Calculated properties

Sr2HfMnO6 in P4/mmm, started as P4/mmm; LDA (remark: not the ground state); magnetic moment 0.3 μB per atom
MnCoPtNi in No. 25, (100) plane strained biaxially by -0.5%; TPSS; magnetic moment 1.5 μB per atom
Heusler VNi₂Sn; r2SCAN; magnetic moment 0.5 μB per atom
Y2FeAlO6 in Fm-3m, at 5 GPa; LAK; magnetic moment 0.1 μB per atom
W₃VS₄Te₄ in No. 156; PBE+D3(BJ); magnetic moment 0.1 μB per atom
CoCu₃Al₅ in No. 10; PBEsol; magnetic moment 0.1 μB per atom
SmTiO₂S in No. 123; PBE; magnetic moment 1.1 μB per atom
MgVO3 in Cmcm; WC; magnetic moment 0.2 μB per atom
NiWO₄ in No. 13, FM ordering; BLYP; magnetic moment 0.3 μB per atom
CoPdNi₂ in No. 160; WC; magnetic moment 0.8 μB per atom
beta-Cu₂P₂O₇, (100) plane strained biaxially by -0.5%; PBE+U+D3(BJ) (remark: not the ground state); magnetic moment 0.2 μB per atom
MnPd in No. 221; LAK (remark: not the ground state); magnetic moment 2.3 μB per atom
RuRh in No. 65, with the lattice vectors of RuAg; LAK; magnetic moment 1.2 μB per atom
ordered Sr₀.₅Ca₀.₅RuO₃ in No. 44, [100] axis strained uniaxially by +1.5%; vdW-DF-C09; magnetic moment 0.3 μB per atom
Mn₆CuAl in No. 123, with the lattice vectors of Ni₆CuAl; PBEsol (remark: doubtful); magnetic moment 0.7 μB per atom
MnPtNi₆ in No. 123; PBEsol (remark: doubtful); magnetic moment 0.9 μB per atom
LiMnNbO₄ in No. 95; PBEsol (remark: not the ground state); magnetic moment 0.7 μB per atom
Mg2CoO3 in Immm; PBE+U; magnetic moment 0.0 μB per atom
Sr₂TiMoS₆ in No. 87; LDA; magnetic moment 0.0 μB per atom
Pb₂RuTaO₆ in No. 123, [001] axis strained uniaxially by +1%; PBEsol; magnetic moment 0.1 μB per atom
hexagonal FeGe in No. 191, FM ordering; r2SCAN; magnetic moment 1.1 μB per atom; vs experiment: FeGe (cubic B20, P213): saturation moment per atom 0.5 μB
alpha′-NaV₂O₅; LAK; magnetic moment 0.1 μB per atom
WReSSe₃ in No. 156, pressure: 1 GPa; PBEsol; magnetic moment 0.0 μB per atom
Sr₂WVO₆ in No. 225; PBE+U; magnetic moment 0.0 μB per atom
MnNiAgIn in No. 99; PBE (remark: not the ground state); magnetic moment 1.0 μB per atom
NiCoPt₂ in No. 65, (010) plane strained biaxially by -1%; PBEsol; magnetic moment 0.8 μB per atom
MgNiC in No. 180; PBE; magnetic moment 0.0 μB per atom
HfVSe₄ in No. 164, (0001) plane strained biaxially by +2%; LDA; magnetic moment 0.2 μB per atom
Mn₂CuAl in No. 47; LDA; magnetic moment 1.1 μB per atom
Fe₂CoPt₂Ir₃ in No. 25, (010) plane strained biaxially by -1%; PBEsol; magnetic moment 0.9 μB per atom
VSnS₄ in No. 65, pressure: 1.5 GPa; AM05; magnetic moment 0.2 μB per atom
BaCoSO in Cmcm, -1% biaxial strain in the (100) plane; PBE; magnetic moment 0.7 μB per atom